Calculated properties

Task: estimate the MACE-MPA-0 (machine-learned potential) result for orthorhombic Ga2AlP2Sb [Imm2, orthorhombic].
Answer: bulk modulus B 71 GPa

Q: What does LDA give for orthorhombic CdGePBi [I212121, orthorhombic]?
A: The bulk modulus B is 54 GPa.

Task: estimate the PBEsol result for Ti4NbMo3N4 [I4mm].
Answer: bulk modulus B 250 GPa

Q: What does PET-OMat-S (machine-learned potential) give for monoclinic Ag2ZnIn2Se4S [Cm, monoclinic]?
A: The bulk modulus B is 47 GPa.

Q: What does PBEsol give for tetragonal SrAuLiSi2 [I-4m2, tetragonal]?
A: The bulk modulus B is 74 GPa.

Q: What does PBEsol give for tetragonal ordered Hf0.5Zr0.5GeO4 [I-4, tetragonal]?
A: The bulk modulus B is 227 GPa.

Task: estimate the HSE06 result for orthorhombic ScVO4 (scandium vanadate) [Cmcm, orthorhombic].
Answer: bulk modulus B 93 GPa
Experiment gives ScVO4 (zircon, I41/amd) a bulk modulus of 178 GPa (300 K, high-pressure powder XRD).

Q: What does PET-OMat-S (machine-learned potential) give for cubic Gd3CoSn [Pm-3m, cubic]?
A: The bulk modulus B is 57 GPa.

Task: estimate the HSE06 result for monoclinic K3AgBr3I [Cm, monoclinic].
Answer: bulk modulus B 12 GPa

Q: What does MACE-MPA-0 (machine-learned potential) give for cubic TiCr2Mn [F-43m, cubic]?
A: The bulk modulus B is 180 GPa.

Task: estimate the PBEsol result for rhombohedral PdCu [R-3m, rhombohedral].
Answer: bulk modulus B 185 GPa

Q: What does PBEsol give for trigonal CaCu2P2 [P-3m1, trigonal]?
A: The bulk modulus B is 89 GPa.